1. Zr3N2 [R-3c], -1.5% biaxial strain in the (10-10) plane: r2SCAN+rVV10 D(E) averaged from about 0.2 eV below to about 0.2 eV above EF 0.383 states/eV per atom
2. NbWTi2O8 [Cm, #8]: r2SCAN+D3(BJ)-ATM E_form -2.85 eV atom⁻¹
3. ordered In0.5Al0.5Sb [I-42d, #122], +1% biaxial strain in the (001) plane: PBE+D4 softest optical mode frequency at q = 0 (negative if unstable) 40.72 1/cm
4. BiAlO3 [I4/mcm, #140]: PBE density ρ 8.560 g/cm3, mean NN distance 2.032 angstrom, a-axis lattice constant 5.353 angstrom, lattice constant c 7.690 angstrom, average nearest-neighbor distance at the 8-coordinate Bi site 2.571 angstrom [experimental value: BiAlO3 (perovskite, R3c): density 8.201 g/cm³ (from unit-cell volume)]
5. TaPtTe4 [P2/m]: PET-OMat-S (machine-learned potential) (remark: doubtful: it includes the strain energy of another functional's geometry) E_form -0.22 eV atom⁻¹
6. PdNi [C2/m, #12]: PBEsol D(E) averaged from about 0.2 eV below to about 0.2 eV above EF 1.593 states/eV per atom, average band velocity magnitude at EF 2.284 10⁵ m/s, spin polarization near the Fermi level -77.99 %, largest on-site spin moment 0.846 μB
7. GeSi2O6 [C222, #21], +1.6% uniaxial strain along [001]: PET-OMat-S (machine-learned potential) mean atomic volume 14.9 A^3/atom
8. CoNi2Cu [P3m1, #156]: LDA magnetic moment per atom 0.67 Bohr magnetons per atom
9. Mg7Sn [P-6m2, #187]: PET-OMAD-S (machine-learned potential) E_form -0.06 eV atom⁻¹
10. ordered TiSe0.5S0.5 [Pmm2, #25], +3.6% biaxial strain in the (010) plane: PBE (remark: doubtful) D(E) averaged from about 0.2 eV below to about 0.2 eV above EF 0.228 states/eV per atom
11. Zn2STe [R3m], +1.6% biaxial strain in the (0001) plane, other dimensions held: PBE+D3 (remark: without LO-TO splitting) top zone-centre optical mode 298 1/cm
12. ordered ZnSe0.5Te0.5 [Pm, #6]: PET-OMat-S+D3(BJ) (machine-learned potential) bulk modulus K 54 GPa
13. bcc Ta: SCAN mean atomic volume 17.6 A^3/atom [experimental value: volume 18.06 Å³/atom (diffraction)]
14. Ga2B4N5As [P3m1, #156], at 1.5 GPa: PBE+D3 D(E) averaged from about 0.4 eV below to about 0.4 eV above EF 0.188 states/eV per atom
15. KCrH3 [Pm-3m, #221]: PBE E_form 0.02 eV atom⁻¹
16. B4 MgSe: PBE softest optical mode frequency at q = 0 (negative if unstable) 57.53 1/cm, direction-averaged optical dielectric constant 4.658, long-wavelength index of refraction (isotropic average) 2.158, birefringence (ne − no) 0.027 [experimental value: MgSe (phase not stated): refractive index 2.44 (at 589 nm); MgSe (rock-salt, Fm-3m): electronic permittivity 5.95]
17. Si3H [P-3m1], -1% biaxial strain in the (0001) plane: rev-vdW-DF2 mean atomic volume 17.8 A^3/atom
18. Co4B3 [C2/c, #15]: PBE D(E) averaged from about 0.4 eV below to about 0.4 eV above EF 0.898 states/eV per atom, spin polarization near the Fermi level -29.48 %, largest on-site spin moment 0.382 μB
19. ordered MnP0.5As0.5 [P-6m2, #187]: RPBE (remark: doubtful) mean atomic volume 15.1 A^3/atom
20. TaNbTiSi6 [P2, #3]: PET-OMat-S (machine-learned potential) G_Hill 120.1 GPa, modulus of elasticity (Hill average) 289.7 GPa
21. GdAgGe [P-62m, #189], +0.8% biaxial strain in the (0001) plane: LDA computed band-gap energy 0.00 eV
22. GeS, isolated sheet, -1.2% uniaxial strain in its plane, at right angles to a shortest lattice vector: PBEsol computed minimum vertical band gap 1.393 eV
23. ordered MgGe0.5Si0.5O3 [Cc, #9], +3.6% uniaxial strain along [010]: TPSS electron effective mass m* 0.44 m0
24. alpha-AgF2 [Pbca], +3% biaxial strain in the (001) plane, other dimensions held: r2SCAN+rVV10 D(E) averaged from about 0.4 eV below to about 0.4 eV above EF 0.448 states/eV per atom